First-principles data

Crystal, Symmetry, Theory, Superconducting temperature by anisotropic Eliashberg theory in r2SCAN [K], lab value
PtYSi3, I4mm, anisotropic Eliashberg theory in r2SCAN, 5.9, -
TcRe2Si2, I4/mmm, anisotropic Eliashberg theory in r2SCAN, 0.6, -
YNb4TcOs4, P4/mmm, anisotropic Eliashberg theory in r2SCAN, 2.7, -
Ru2LaCP, Cmcm, anisotropic Eliashberg theory in r2SCAN, 0.0, -
Na2Au3Sn, R-3m, anisotropic Eliashberg theory in r2SCAN, 0.3, -
PtNb2Se6, C2/m, anisotropic Eliashberg theory in r2SCAN, 2.1, -
PdCuH, P4/mmm, anisotropic Eliashberg theory in r2SCAN, 2.2, -
BeTcSc2, Fm-3m, anisotropic Eliashberg theory in r2SCAN, 3.6, -
Ti2CaN3, Immm, anisotropic Eliashberg theory in r2SCAN, 2.0, -
PbTl2Sc6Y3C3, C2/m, anisotropic Eliashberg theory in r2SCAN, 0.0, -
NiAs-type SnAu, -, anisotropic Eliashberg theory in r2SCAN, 0.8, superconducting temperature = 1.25 K (B8_1)
CuLi2Si2, I41/amd, anisotropic Eliashberg theory in r2SCAN, 0.0, -
Be2CuSc, R-3m, anisotropic Eliashberg theory in r2SCAN, 1.0, -
Sn2LiP2, R-3m, anisotropic Eliashberg theory in r2SCAN, 2.8, -
Pb3Th, Pm-3m, anisotropic Eliashberg theory in r2SCAN, 3.9, superconducting temperature = 5.5 K (L1_2)
CuGaAl, F-43m, anisotropic Eliashberg theory in r2SCAN, 0.0, -
SrAg2Si2, I4/mmm, anisotropic Eliashberg theory in r2SCAN, 0.0, -
AlAu2Sc, Fm-3m, anisotropic Eliashberg theory in r2SCAN, 5.2, "superconducting temperature = 4.95 K (from the heat capacity, on a polycrystal)"
AlMg2B6, P6/mmm, anisotropic Eliashberg theory in r2SCAN, 5.9, -
CuPdLiSi, F-43m, anisotropic Eliashberg theory in r2SCAN, 0.8, -
RhSr2LiH6, Fm-3m, anisotropic Eliashberg theory in r2SCAN, 2.1, -
GaCu2Sr2, P-3m1, anisotropic Eliashberg theory in r2SCAN, 0.0, -
LaGa2, P6/mmm, anisotropic Eliashberg theory in r2SCAN, 2.6, -
Ti2Nb8Cu, I4/mmm, anisotropic Eliashberg theory in r2SCAN, 12.8, -